DFT (r2SCAN) predicts that Heusler YPd2Pb [Fm-3m, no. 225] has a Raman shift Δν̃ of the most intense peak of 54 1/cm.
DFT (r2SCAN) gives HgBeS2 [Pna21, no. 33] a Raman shift Δν̃ of the most intense peak of 293 1/cm, a % of total integrated Raman intensity in the dominant peak of 54, a Raman scattering efficiency of the most intense mode of 1800 ×10⁻⁹ per cm per sr, a total Raman scattering efficiency of 3400 ×10⁻⁹ per cm per sr and an average high-frequency dielectric constant ε_∞ of 6.55.
DFT (r2SCAN) gives SrCaTiO4 [I4mm, no. 107] a Raman shift Δν̃ of the most intense peak of 619 1/cm, a % of total integrated Raman intensity in the dominant peak of 69, a Raman scattering efficiency of the most intense mode of 170 ×10⁻⁹ per cm per sr, a total Raman scattering efficiency of 250 ×10⁻⁹ per cm per sr and an average high-frequency dielectric constant ε_∞ of 4.60.
DFT (r2SCAN) predicts that Co2GaAl [Fm-3m] has a Raman shift Δν̃ of the most intense peak of 242 1/cm.
DFT (r2SCAN) gives Y6WO12 [R-3] a Raman shift Δν̃ of the most intense peak of 797 1/cm, a % of total integrated Raman intensity in the dominant peak of 32, a Raman scattering efficiency of the most intense mode of 210 ×10⁻⁹ per cm per sr, a total Raman scattering efficiency of 650 ×10⁻⁹ per cm per sr and an average high-frequency dielectric constant ε_∞ of 4.21.
DFT (r2SCAN) predicts that Bi3(TeO6)(BO3) [P63, no. 173] has a Raman shift Δν̃ of the most intense peak of 81 1/cm, a % of total integrated Raman intensity in the dominant peak of 21, a Raman scattering efficiency of the most intense mode of 410 ×10⁻⁹ per cm per sr, a total Raman scattering efficiency of 2000 ×10⁻⁹ per cm per sr and an average high-frequency dielectric constant ε_∞ of 4.75.
r2SCAN+rVV10 and r2SCAN predicts that Ga2GeTe [I-42d, no. 122] has a Raman shift Δν̃ of the most intense peak of 176 1/cm, a % of total integrated Raman intensity in the dominant peak of 31, a Raman scattering efficiency of the most intense mode of 6000 ×10⁻⁹ per cm per sr, a total Raman scattering efficiency of 20000 ×10⁻⁹ per cm per sr and an average high-frequency dielectric constant ε_∞ of 13.57.
DFT (r2SCAN) gives Sr3La4O9 [R3, no. 146] a Raman shift Δν̃ of the most intense peak of 327 1/cm, a % of total integrated Raman intensity in the dominant peak of 14, a Raman scattering efficiency of the most intense mode of 44 ×10⁻⁹ per cm per sr, a total Raman scattering efficiency of 320 ×10⁻⁹ per cm per sr and an average high-frequency dielectric constant ε_∞ of 3.79.
DFT (r2SCAN) predicts that Zn3BeS4 [I-42m, no. 121] has a Raman shift Δν̃ of the most intense peak of 309 1/cm, a % of total integrated Raman intensity in the dominant peak of 23, a Raman scattering efficiency of the most intense mode of 56 ×10⁻⁹ per cm per sr, a total Raman scattering efficiency of 250 ×10⁻⁹ per cm per sr and an average high-frequency dielectric constant ε_∞ of 5.33.
DFT (r2SCAN) predicts that GaP3O9 [Cc] has a Raman shift Δν̃ of the most intense peak of 415 1/cm, a % of total integrated Raman intensity in the dominant peak of 13, a Raman scattering efficiency of the most intense mode of 21 ×10⁻⁹ per cm per sr, a total Raman scattering efficiency of 170 ×10⁻⁹ per cm per sr and an average high-frequency dielectric constant ε_∞ of 2.62.
DFT (r2SCAN) predicts that La6Al2SiS14 [P3, no. 143] has a Raman shift Δν̃ of the most intense peak of 396 1/cm, a % of total integrated Raman intensity in the dominant peak of 10, a Raman scattering efficiency of the most intense mode of 150 ×10⁻⁹ per cm per sr, a total Raman scattering efficiency of 1500 ×10⁻⁹ per cm per sr and an average high-frequency dielectric constant ε_∞ of 6.17.
DFT (r2SCAN) predicts that La2Bi4O9 [C2, no. 5] has a Raman shift Δν̃ of the most intense peak of 595 1/cm, a % of total integrated Raman intensity in the dominant peak of 11, a Raman scattering efficiency of the most intense mode of 350 ×10⁻⁹ per cm per sr, a total Raman scattering efficiency of 3200 ×10⁻⁹ per cm per sr and an average high-frequency dielectric constant ε_∞ of 5.50.
r2SCAN+rVV10 and r2SCAN gives MgCdSeS [P3m1] a Raman shift Δν̃ of the most intense peak of 56 1/cm, a % of total integrated Raman intensity in the dominant peak of 62, a Raman scattering efficiency of the most intense mode of 280 ×10⁻⁹ per cm per sr, a total Raman scattering efficiency of 450 ×10⁻⁹ per cm per sr and an average high-frequency dielectric constant ε_∞ of 4.89.
DFT (r2SCAN) gives SrCa2WN4 [Pmn21, no. 31] a Raman shift Δν̃ of the most intense peak of 435 1/cm, a % of total integrated Raman intensity in the dominant peak of 16, a Raman scattering efficiency of the most intense mode of 120 ×10⁻⁹ per cm per sr, a total Raman scattering efficiency of 760 ×10⁻⁹ per cm per sr and an average high-frequency dielectric constant ε_∞ of 4.64.
r2SCAN+rVV10 and r2SCAN predicts that Ag3VSe3S [R3m, no. 160] has a Raman shift Δν̃ of the most intense peak of 239 1/cm, a % of total integrated Raman intensity in the dominant peak of 21, a Raman scattering efficiency of the most intense mode of 1600 ×10⁻⁹ per cm per sr, a total Raman scattering efficiency of 7500 ×10⁻⁹ per cm per sr and an average high-frequency dielectric constant ε_∞ of 6.09.
DFT (r2SCAN) predicts that Mg6Se5S [C2/m, no. 12] has a Raman shift Δν̃ of the most intense peak of 243 1/cm, a % of total integrated Raman intensity in the dominant peak of 27, a Raman scattering efficiency of the most intense mode of 7.7 ×10⁻⁹ per cm per sr, a total Raman scattering efficiency of 29 ×10⁻⁹ per cm per sr and an average high-frequency dielectric constant ε_∞ of 5.61.
DFT (r2SCAN) gives AgIn(SeO4)2 [C2/m, no. 12] a Raman shift Δν̃ of the most intense peak of 268 1/cm, a % of total integrated Raman intensity in the dominant peak of 29, a Raman scattering efficiency of the most intense mode of 640 ×10⁻⁹ per cm per sr, a total Raman scattering efficiency of 2300 ×10⁻⁹ per cm per sr and an average high-frequency dielectric constant ε_∞ of 3.28.
DFT (r2SCAN) predicts that AgPS3 [C2/m, no. 12] has a Raman shift Δν̃ of the most intense peak of 418 1/cm, a % of total integrated Raman intensity in the dominant peak of 44, a Raman scattering efficiency of the most intense mode of 3900 ×10⁻⁹ per cm per sr, a total Raman scattering efficiency of 8900 ×10⁻⁹ per cm per sr and an average high-frequency dielectric constant ε_∞ of 5.71.
DFT (r2SCAN) predicts that Cu2C5NH4SBr [Pc] has a Raman shift Δν̃ of the most intense peak of 1032 1/cm, a % of total integrated Raman intensity in the dominant peak of 18, a Raman scattering efficiency of the most intense mode of 700 ×10⁻⁹ per cm per sr, a total Raman scattering efficiency of 3900 ×10⁻⁹ per cm per sr and an average high-frequency dielectric constant ε_∞ of 4.32.
DFT (r2SCAN) predicts that KNa2CuO2 [I4mm, no. 107] has a Raman shift Δν̃ of the most intense peak of 614 1/cm, a % of total integrated Raman intensity in the dominant peak of 50, a Raman scattering efficiency of the most intense mode of 43 ×10⁻⁹ per cm per sr, a total Raman scattering efficiency of 86 ×10⁻⁹ per cm per sr and an average high-frequency dielectric constant ε_∞ of 3.15.
DFT (r2SCAN) predicts that β-Si3N4 [P63/m] has a Raman shift Δν̃ of the most intense peak of 209 1/cm, a % of total integrated Raman intensity in the dominant peak of 30, a Raman scattering efficiency of the most intense mode of 12 ×10⁻⁹ per cm per sr, a total Raman scattering efficiency of 40 ×10⁻⁹ per cm per sr and an average high-frequency dielectric constant ε_∞ of 4.00. As measured, Si3N4 (P63/m) has an electronic permittivity of 4.
DFT (r2SCAN) gives AuAsO4 [C2/c, no. 15] a Raman shift Δν̃ of the most intense peak of 447 1/cm, a % of total integrated Raman intensity in the dominant peak of 54, a Raman scattering efficiency of the most intense mode of 990 ×10⁻⁹ per cm per sr, a total Raman scattering efficiency of 1800 ×10⁻⁹ per cm per sr and an average high-frequency dielectric constant ε_∞ of 3.97.
DFT (r2SCAN) predicts that LaYV2O8 [I-4m2, no. 119] has a Raman shift Δν̃ of the most intense peak of 378 1/cm, a % of total integrated Raman intensity in the dominant peak of 25, a Raman scattering efficiency of the most intense mode of 260 ×10⁻⁹ per cm per sr, a total Raman scattering efficiency of 1100 ×10⁻⁹ per cm per sr and an average high-frequency dielectric constant ε_∞ of 3.95.
r2SCAN+rVV10 and r2SCAN predicts that NbOBr2 [C2, no. 5] has a Raman shift Δν̃ of the most intense peak of 508 1/cm, a % of total integrated Raman intensity in the dominant peak of 30, a Raman scattering efficiency of the most intense mode of 2600 ×10⁻⁹ per cm per sr, a total Raman scattering efficiency of 8600 ×10⁻⁹ per cm per sr and an average high-frequency dielectric constant ε_∞ of 5.43.